Q: What does LDA give for strontium tin oxide (SrSn₃O₄) (space group #8)?
A: The mean electron mass is 0.61 m_e.

Q: What does PBE give for TiSiO4 (space group P-3m1) (at 8 GPa)?
A: The mean electron mass is 1.25 m_e.

Task: estimate the r2SCAN result for a two-dimensional structure of ordered ZrS₀.₅Se₁.₅.
Answer: hole mass (harmonic mean over directions) 0.229 m_e

Q: What does LDA give for WMoO6 (space group P4/mmm) (remark: doubtful)?
A: The density of states within about 0.2 eV of the Fermi level is 0.119 states/eV per atom.

Q: What does PBE+D3(BJ) give for BiSbTe₃ (space group #8)?
A: The mean distance from the Te site to its first shell of neighbours is 3.052 Å.

Q: What does PBE0 give for strontium magnesium nitride (SrMg₂N₂) (space group #164) (-3.6% equibiaxial strain in (0001), other strain components zero)?
A: The calculated band gap is 3.77 eV.

Task: estimate the SevenNet-l3i5 (machine-learned potential) result for Pt₂Ni₂GeSi (space group #8) (remark: doubtful: it relaxed to a cell whose proportions differ from the given one's by over 8%; without LO-TO splitting).
Answer: top optical phonon 347 cm-1

Q: What does PBE give for skutterudite CoAs₃ (space group #204) (+4.5% shear, axes [001] and [110])?
A: The energy relative to the unstrained cell is 8.489 meV/atom and the shear stress is 3.407 GPa.

Q: What does PBE give for the Co-Hg-Tl-Pb compound Co₉HgTlPb (space group #107)?
A: The net moment is 1.07 μB/atom.

Task: estimate the PBE result for GeBiSbSe₄ (space group #119).
Answer: lowest optical phonon at the zone centre (negative if imaginary) -134.6 cm⁻¹

Q: What does PBEsol give for Bi2RuFeO6 (space group R3) (-2% biaxial strain in the (0001) plane)?
A: The spin polarisation near the Fermi level is 27.28 %, the largest spin moment on one atom is 3.593 μB, the energy relative to the unstrained cell is 6.866 meV/atom and the mean in-plane stress, positive in tension is -4.351 GPa.

Task: estimate the r2SCAN result for tantalum niobium oxide (TaNbO₅) (space group #26) ((010) in-plane biaxial strain of +1.5%).
Answer: mean electron mass 0.81 m_e

Task: estimate the PBE result for silver indium bismuth oxide (AgInBi₂O₇) (space group #119) (under 2.5 GPa).
Answer: calculated band gap 0.00 eV

When YAu2In (Fm-3m) is measured, the volume is 20.47 Å³/atom (diffraction).
Task: estimate the AM05 result for Heusler YAu₂In.
Answer: volume 20.3 Å³/atom

Task: estimate the PBEsol result for magnesium zinc oxide (MgZn₅O₆) (space group #21) (+3% uniaxial deformation along [001]).
Answer: calculated band gap 0.96 eV

Experimentally, Ga0.75Al0.25N (alloy, amorphous) has an optical gap of 4.1 eV (film, from transmission cutoff near 300 nm, UV-visible transmission).
Task: estimate the WC result for ordered Ga₀.₇₅Al₀.₂₅N (space group #215) (-1% uniaxial deformation along [111]).
Answer: calculated band gap 2.05 eV